Experimentally, TiBO3 (R-3c) has a volume of 9.42 Å³/atom (diffraction). Calculations on calcite-type TiBO3 with r2SCAN, at 300 K with vibrations yield a r2SCAN volume at room temperature including vibrational effects of 9.50 A^3/atom.
With Boltzmann equation in r2SCAN+rVV10, we obtain for ScBr3 (space group R-3, no. 148) a relative coherence contribution to the lattice thermal conductivity at room temperature (BTE, r2SCAN) of 6.06 %, a ratio of largest to smallest principal lattice thermal conductivity at room temperature from the phonon Boltzmann equation at the r²SCAN level of 3.41, a 300 K lattice thermal conductivity (LTC) in the lowest-κ direction from r2SCAN Boltzmann transport calculations of 0.69 W m-1 K-1, an average phonon broadening relative to mode frequency at room temperature from the BTE with the r2SCAN functional of 2.28 % and an average lattice thermal conductivity at room temperature (r2SCAN+rVV10) of 1.8 W m-1 K-1.
Measurements on BP (F-43m) find a thermal conductivity of 4.6 W/(cm K) (zincblende). Calculations on zincblende BP (temperature: 300) with Boltzmann equation in r2SCAN+rVV10 yield an average lattice thermal conductivity at room temperature (r2SCAN+rVV10) of 481.6 W m-1 K-1, a 300 K lattice thermal conductivity (LTC) in the lowest-κ direction from r2SCAN Boltzmann transport calculations of 481.61 W m-1 K-1, a ratio of largest to smallest principal lattice thermal conductivity at room temperature from the phonon Boltzmann equation at the r²SCAN level of 1.00, an average phonon broadening relative to mode frequency at room temperature from the BTE with the r2SCAN functional of 0.15 % and a relative coherence contribution to the lattice thermal conductivity at room temperature (BTE, r2SCAN) of 0.11 %.
Calculations on BaPb2F6 (space group Immm) with r2SCAN+rVV10 yield a magnetization M of 0.00 Bohr magnetons per atom.
With DFT-r2SCAN, we obtain for Ta3W2B12 (space group R-3m, no. 166) a bulk modulus B of 318 GPa.
Calculations on Pd19Pt2Au6O30 (space group C2/m) with r2SCAN, with independent particles yield a 193 nm k value of the film of 1.55 and a film refractive index at 193 nm of 2.02.
As measured, HgSe (zincblende, F-43m) has a bulk modulus of 50 GPa. With r2SCAN+rVV10, we obtain for cinnabar-type HgSe (space group P3121) a bulk modulus B of 25 GPa.
Calculations on T2-MgAl2C2 (space group P-3m1, no. 164) with HSE06, on the structure from r2SCANh yield an electronic contribution to the relative permittivity at the HSE06 level of 7.11.
Calculations on Tl3MoF6 (space group C2/m, no. 12) (wavelength: 193) with HSE06 with independent particles, at long wavelengths yield a long-wavelength birefringence in the independent-particle approximation with HSE06 bands of 0.026.
With DFT-r2SCAN, we obtain for a (10-12) slab of YTiTaO6 (space group P-3, no. 147) a surface energy of 0.90 J/m^2.
As measured, GaTe (P63/mmc) has a smallest direct gap of 1.45 eV (film, optical transmission). With DFT-HSE06, we obtain for hexagonal GaTe (space group P63/mmc) a theoretical min. direct gap of 1.48 eV and a bandgap calculated with spin–orbit coupling (SOC) of 0.78 eV.
With r2SCAN+rVV10, we obtain for BiSbS3 (space group R3m, no. 160) a ΔE_f of -0.33 eV per atom.
With DFT-r2SCAN, we obtain for a (0001) slab of TlInSe2 (space group R-3m, no. 166) (remark: may be polar) a surface energy of 0.49 J/m^2.
With DFT-PBEsol, we obtain for a (10-10) slab of BaHg5 (space group P6/mmm, no. 191) a work function φ of 3.95 eV.
With Boltzmann equation in PET-MAD, on a structure that the potential relaxed and DFT didn't, we obtain for Mg3Cd3Sb4 (space group Pa-3, no. 205) (temperature: 300) an average lattice thermal conductivity at room temperature from the Boltzmann transport equation with a machine-learned potential of 0.55 W m-1 K-1, a largest principal value of the lattice thermal conductivity tensor at room temperature (machine learning interatomic potential, phonon BTE) of 0.55 W m-1 K-1, a lattice thermal conductivity along the least conductive direction at room temperature (BTE, machine-learned potential) of 0.55 W m-1 K-1, a lattice thermal conductivity anisotropy ratio κ_max/κ_min at room temperature (BTE, machine-learned potential) of 1.00, a Tr(κ_L)/3 of the isotope-pure crystal at room temperature from the phonon Boltzmann equation with an ML interatomic potential of 0.55 W m-1 K-1 and a phonon ⟨Γ/ω⟩ at room temperature (MLIP, BTE) of 6.68 %.
Calculations on MgZnGa (space group P63mc, no. 186) with r2SCAN with the coupling to phonons yield a Sommerfeld constant γ from r2SCAN of 3.43 mJ/(mol K²).